First-principles data

r²SCAN run on rhombohedral Na3PSe3S (R3m, #160) finished: calculated energy band gap = 1.71 eV
HSE06 run on monoclinic CsSnH (P2_1/m, #11) finished: calculated energy band gap = 0.97 eV
r2SCAN+rVV10 run on tetragonal BaMnFeP2 (I-4m2, #119) finished: calculated energy band gap = 0.00 eV
optB88-vdW run on L12 TiRh3, under uniaxial strain of -3% in the [001] direction finished: calculated energy band gap = 0.00 eV; vs experiment: unstrained TiRh3 (Pm-3m): band gap = 0 eV (a metal, no gap)
HSE06 run on orthorhombic Mg4Bi2AsPO12 (Amm2, #38), under 1.5 GPa pressure finished: calculated energy band gap = 4.98 eV
HSE06 run on cubic ZrOsIrAl (F-43m, #216), at the lattice parameters of TiOsIrAl finished: calculated energy band gap = 1.25 eV
HSE06 run on orthorhombic Mg3ZnSe4 (Amm2, #38), +2% (010) biaxial strain finished: calculated energy band gap = 2.97 eV
r²SCAN run on tetragonal LaHg3Al (I4mm, #107), -1% (001) biaxial strain finished: calculated energy band gap = 0.00 eV
GGA-PBEsol run on tetragonal CoRuAu2 (I-4m2, #119), at the lattice parameters of RuRhAu2 finished: calculated energy band gap = 0.00 eV
HSE06 run on tetragonal Ca3SnSe4 (P4/mmm, #123), under 0.5 GPa pressure finished: calculated energy band gap = 0.70 eV
r²SCAN run on AgMg2GaS4 (I-42m) finished: calculated energy band gap = 2.62 eV
GGA-PBEsol run on tetragonal BaCa2Y (P4/mmm, #123) finished: calculated energy band gap = 0.00 eV
evGW0@r2SCAN run on rhombohedral Mg4SeTe3 (R3m, #160), -0.8% (0001) biaxial strain finished: calculated energy band gap = 3.62 eV
MS-B86bl run on Zn2CdC3N6 (C2/m) finished: calculated energy band gap = 2.43 eV
HISS run on hexagonal Be5Sc (P6/mmm, #191) finished: calculated energy band gap = 0.00 eV
r2SCAN+D3(BJ)-ATM run on monoclinic K3BAsP (Cc, #9) finished: calculated energy band gap = 1.96 eV
TASK run on trigonal TiSi2C3 (P3m1, #156), under 10 GPa pressure finished: calculated energy band gap = 1.44 eV
r2SCAN+rVV10 run on tetragonal PtNiAl2 (I-4m2, #119) finished: calculated energy band gap = 0.00 eV
DD-r2SCANH run on Al2WO6 (P-31m), -3.6% biaxial strain in the (0001) plane, other dimensions held finished: calculated energy band gap = 4.89 eV
HSE06 run on CsNaZn2P2 (P4mm) finished: calculated energy band gap = 1.19 eV
r2SCANh run on orthorhombic ScIn2AlN4 (Amm2, #38) finished: calculated energy band gap = 2.29 eV
r2SCAN0 run on In2Ga3N5 (I-4m2) finished: calculated energy band gap = 2.54 eV; vs experiment: In2Ga3N5 (alloy, P63mc): band gap = 2.05 eV (film, optical transmission)
M05 run on tetragonal KMgP (P4/nmm, #129) finished: calculated energy band gap = 3.46 eV
HSE06 run on tetragonal Y3AuZn2 (P4/mmm, #123) finished: calculated energy band gap = 0.00 eV